CsCl-type ZrRh by WC → volume 17.4 Å³/atom [experiment: volume = 17.89 Å³/atom (diffraction)]
ZrTiSiGe (space group Pmm2) by DFT (PBEsol) → volume 16.5 Å³/atom
ordered Cd0.875Zn0.125S (space group P3m1) by DFT (PBEsol) → volume 24.1 Å³/atom
KNaVF6 (space group F-43m), -2% biaxial strain in the (001) plane by DFT (PBEsol) → volume 15.0 Å³/atom
Au2Pt (space group P63/mmc) by PET-OMat-S (machine-learned potential) → volume 17.4 Å³/atom
BaSrHfZrO6 (space group Pmmm), +1% uniaxial strain along [001] by DFT (PBEsol) → volume 14.3 Å³/atom
Ag2Se (silver selenide) (space group Cmce) by DFT (PBEsol) → volume 19.5 Å³/atom [experiment: Ag2Se (P212121): volume = 19.80 Å³/atom (diffraction)]
ordered SnS1.4Se0.6 (space group P3m1) by PBE+D3(BJ) → volume 23.4 Å³/atom
ordered Sc0.5In0.5N (space group P4/mmm) by SCAN → volume 12.0 Å³/atom
CoFe (space group P21/m) by PET-OMat-S (machine-learned potential) → volume 11.4 Å³/atom [experiment: CoFe (Pm-3m): volume = 11.66 Å³/atom (diffraction)]
Ga3AlO6 (space group Cm), at 8 GPa by SevenNet-0 (machine-learned potential) → volume 10.2 Å³/atom
MgI2 (magnesium iodide) (space group P42/nmc) by r2SCAN+D3(BJ) → volume 40.2 Å³/atom [experiment: MgI2 (P-3m1): volume = 34.18 Å³/atom (150 K, diffraction)]
AlAgO3 (space group Pm-3m) by MACE-MPA-0 (machine-learned potential) → volume 12.9 Å³/atom
In6CS (space group P-6m2) by DFT (PBE) → volume 28.2 Å³/atom
ordered Hf0.25Zr0.75S2 (space group I-42m), at 1 GPa by GFN1-xTB (tight binding) → volume 20.7 Å³/atom
Cu2NF (space group P-4m2) by DFT-LDA → volume 11.0 Å³/atom
Ti2NbC2N (space group I4mm), -1.5% uniaxial strain along [100] by DFT (PBEsol) → volume 10.0 Å³/atom
LuCu4Al8 (space group I4/mmm) by DFT (PBE) → volume 15.2 Å³/atom
K4CdAs2 (space group R-3m) by DFT (PBEsol) → volume 37.5 Å³/atom [experiment: volume = 38.42 Å³/atom (diffraction)]
moschelite (mercurous iodide), at 2 GPa by rev-vdW-DF2 → volume 32.7 Å³/atom [experiment: HgI (I4/mmm) at ambient pressure: volume = 35.39 Å³/atom (diffraction)]
hexagonal close-packed aluminum by DFT (PBE) → volume 16.5 Å³/atom [experiment: Al (Fm-3m): volume = 16.41 Å³/atom (diffraction)]
FeAs (iron arsenide) (space group F-43m) by PET-OMat-S (machine-learned potential) → volume 18.2 Å³/atom [experiment: FeAs (Pnma): volume = 13.81 Å³/atom (diffraction)]
WMoSi2C4 (space group P3m1), P3m1 order with 10% unlike pairs by SevenNet-l3i5 (machine-learned potential) → volume 11.7 Å³/atom
Ti2SbAsTe5 (space group P3m1) by rev-vdW-DF2 → volume 26.6 Å³/atom